Simulation summary

According to DFT-LDA, Cu2AlGaO4 (#164) has an elastic constant C33 of 575.9 GPa, an elastic constant C44 of 35.86 GPa, a Poisson's ratio (Hill average) of 0.321, a longitudinal speed of sound in a polycrystal of 6.968 km/s, a transverse speed of sound in a polycrystal of 3.577 km/s and an elastic Debye temperature of 550.5 K. At the AM05 level, BeHg3Zn2S6 (#8) (remark: doubtful: it includes the strain energy of another functional's geometry) shows a formation energy of -0.42 eV per atom. When CsHgBr3 (trigonal noncentrosymmetric, P32) is measured, the band gap is 3.0 eV (powder, UV-vis diffuse reflectance). At the GGA-PBEsol level, CsHgBr3 (#194) shows a calculated band gap of 1.58 eV. According to GGA-PBEsol, In3Al2As5 (#8) (-0.75% biaxial strain parallel to (001)) has an energy relative to the unstrained cell of 0.953 meV/atom and a mean in-plane stress, positive in tension of -0.778 GPa. At the GGA-PBEsol level, Nb7Co6 (#166) (+1% biaxial strain parallel to (0001)) shows a strain normal to the (0001) plane of -0.801 %. At the DFT-LDA level, CsRb3H2Br2 (#139) shows an elastic Debye temperature of 165.7 K. According to AM05+U, CdZnS2 (Cm) has a calculated smallest direct gap of 1.657 eV. At the GFN1-xTB (tight binding) level, IrCoNi2Si4 (#6) (+2.4% biaxial strain parallel to (001)) (remark: doubtful: it relaxed to a cell whose proportions differ from the given one's by over 8%) shows an energy relative to the unstrained cell of 9.406 meV/atom and a mean in-plane stress, positive in tension of 4.090 GPa. At the GGA-PBE level, TiSiO4 (titanium orthosilicate) (#216) shows a density of 1.834 g/cm³, a mean distance to the nearest neighbour of 1.669 Å, a lattice constant a of 7.973 Å and a mean distance from the Ti site to its 4 nearest neighbours of 1.811 Å. At the HSE level, Ti2Pt2SiGe (#115) (-3.6% [100] uniaxial strain, lateral dimensions fixed) shows a calculated band gap of 1.51 eV. According to r²SCAN, In2SeS (#31) has a calculated smallest direct gap of 1.795 eV. At the WC level, K2Au2I3Br3 (#42) shows a calculated band gap of 0.55 eV. At the MACE-MPA-0 (machine-learned potential) level, CsScPBr (#160) (remark: without LO-TO splitting) shows a highest zone-center phonon of 265 cm⁻¹. At the GGA-PBEsol level, InGa2AlO6 (#146) shows a calculated band gap of 2.68 eV. According to PET-MAD-S 1.6 (machine-learned potential), CdZnSSe (#156) (-3.6% [0001] uniaxial strain, lateral dimensions fixed) has an energy relative to the unstrained cell of 10.97 meV/atom and a uniaxial stress, positive in tension of -4.098 GPa. At the PET-MAD-S 1.6 (machine-learned potential) level, Sn3CdHgSe5 (#8) shows a lowest optical phonon at the zone centre (negative if imaginary) of -45.65 cm⁻¹. At the HSE06@PBE level, a freestanding sheet of GeS (germanium(II) sulfide) (keeping the GeSe lattice) shows a calculated band gap of 2.13 eV. At the DFT-LDA level, MoSeTe (#187) shows a hole mass (harmonic mean over directions) of 0.723 m_e, a shear modulus (Hill average) of 38.77 GPa, a Young's modulus (Hill average) of 92.61 GPa, an elastic constant C11 of 168.4 GPa and an elastic constant C12 of 39.17 GPa. According to HSE06@PBE, Al4PAs2Sb (#25) (+1% strain applied along the [001] axis) has a calculated band gap of 1.51 eV. At the PBE+D3(BJ) level, NbW2MoSe8 (#25) shows a longest distance from W to its first shell of neighbours of 2.543 Å. When Ba0.5Sr0.5TiO3 (alloy, Pm-3m) is measured, the optical gap is 3.2 eV (film, spin-coated at 8000 rpm on Si, annealed at 850 C, Tauc plot from reflectance). At the r²SCAN0 level, BaSrTi2O6 (BST 50/50) (#99) shows a calculated band gap of 4.33 eV. At the PET-OMAD-S (machine-learned potential) level, Sb2AsPO10 (#5) (-1.5% strain applied along the [001] axis) shows an energy relative to the unstrained cell of 1.987 meV/atom and a uniaxial stress, positive in tension of -3.262 GPa. At the GGA-PBEsol level, Zr3Al3C5 (P63/mmc) (at 3 GPa) shows a volume of 11.9 Å³ per atom. According to r²SCAN, Al2AsP (#115) has an elastic constant C33 of 126.3 GPa, an elastic constant C44 of 62.25 GPa, a Poisson's ratio (Hill average) of 0.257, a Vickers hardness (empirical estimate) of 7.290 GPa, a longitudinal speed of sound in a polycrystal of 6.940 km/s and a transverse speed of sound in a polycrystal of 3.971 km/s. According to GGA-PBEsol, WCrO6 (#99) (keeping the WMoO6 lattice) has a calculated band gap of 0.00 eV. At the PET-OMAD-S (machine-learned potential) level, AlB2-type niobium diboride (#191) (-1.2% biaxial strain parallel to (0001)) (remark: without LO-TO splitting) shows a highest zone-center phonon of 801 cm⁻¹. According to optB86b-vdW, Ni4SeTe3 (#164) (P-3m1 configuration, 50% heteroatomic pairs) (remark: doubtful: the average over energy may be far from the value at the Fermi level itself, and can even change the other way) has a density of states within about 0.4 eV of the Fermi level of 0.672 states/eV per atom. In experiments on unstrained InSb (zinc blende, F-43m), the highest zone-centre phonon is 180 cm⁻¹ (Raman spectroscopy). According to MACE-MPA-0+D3(BJ) (machine-learned potential), InSb (indium monoantimonide) (#186) (keeping the GaSb lattice) (remark: without LO-TO splitting) has a highest zone-center phonon of 240 cm⁻¹. At the GW (G0W0 from PBEsol) level, HfTi3O8 (C222) (at 16 GPa) shows a calculated smallest direct gap of 3.766 eV. According to GGA-PBE, hcp Cd (P63/mmc) (-2% biaxial strain in the (0001) plane) (remark: doubtful) has a strain normal to the (0001) plane of 1.347 %. According to HSE06@PBE, Al2InGaS6 (#146) has a calculated smallest direct gap of 2.960 eV. At the mBJ level, Na2H4NiSe2O10 (P-1) shows a magnetic moment of 0.11 μB per atom.